According to PBE+U, Mn<sub>2</sub>GaAlO<sub>5</sub> [#194] has a net magnetic moment of 0.0 μB/atom.
According to SevenNet-l3i5 (machine-learned potential), Cs<sub>2</sub>SBr<sub>3</sub>I<sub>3</sub> [#160] has a formation energy of -0.8 eV/atom.
According to DFT (LDA), Al<sub>2</sub>Ge<sub>2</sub>O<sub>5</sub> [#164] (on the lattice of Sc2Ge2O5) has a theoretical smallest direct gap of 0.839 eV.
According to DFT-PBEsol, HfTiO<sub>4</sub> (hafnium titanate) [#4] (+2% uniaxial strain along [001]) has a theoretical smallest direct gap of 2.659 eV.
At the BLYP level, CrV<sub>3</sub>O<sub>6</sub> [#146] shows a formation energy of -2.4 eV/atom.
According to DFT-PBE, hcp scandium [#194] has a Drude plasma energy (mean over directions) of 3.764 eV, a Drude plasma energy (in the basal plane) of 3.077 eV, a Drude plasma energy (along c) of 4.854 eV, a resistivity times mean free path, ρλ (mean over directions) of 9.026 10⁻¹⁶ Ω m², a resistivity times mean free path, ρλ (in the basal plane) of 14.19 10⁻¹⁶ Ω m² and a resistivity times mean free path, ρλ (along c) of 5.226 10⁻¹⁶ Ω m².
At the DFT-PBEsol level, MnAg [Pm-3m] (on the lattice of CdAg) shows a density of states within about 0.2 eV of the Fermi level of 0.612 states/eV per atom, a mean Fermi velocity of 6.287 10⁵ m/s, a spin polarisation near the Fermi level of -42.54 %, a shear modulus (Hill average) of 23.83 GPa, a Young's modulus (Hill average) of 62.07 GPa and an elastic constant C11 of 63.57 GPa.
According to LAK, zircon gadolinium vanadate (+1% biaxial strain in the (110) plane) has a mean electron effective mass of 1.15 m_e.
As measured, Co3Sn2S2 (R-3m) has an ordered moment of 0.28 μB (for Co, roughly, at 8 K, by neutron diffraction, on co-aligned single crystals). According to vdW-DF-cx, Co<sub>3</sub>Sn<sub>2</sub>S<sub>2</sub> [#166] (spins ferromagnetic) (remark: doubtful: the smearing may have much effect on the result) has a largest spin moment on one atom of 0.204 μB.
Measurements on KBiS2 (R-3m) find a volume of 27.18 Å³/atom (293 K, diffraction). According to DFT-PBE, beta-potassium bismuth sulfide has a volume of 28 Å³/atom.
According to DFT-PBE, TaNbRu<sub>5</sub>Co [#71] (+3% uniaxial strain along [100]) has a density of states within about 0.2 eV of the Fermi level of 1.202 states/eV per atom, an energy relative to the unstrained cell of 12.26 meV/atom and a uniaxial stress, positive in tension of 8.715 GPa.
According to DFT-PBEsol, Sc<sub>2</sub>InAl<sub>2</sub>N<sub>5</sub> [#139] (-2% uniaxial strain along [001]) has a volume of 10 Å³/atom.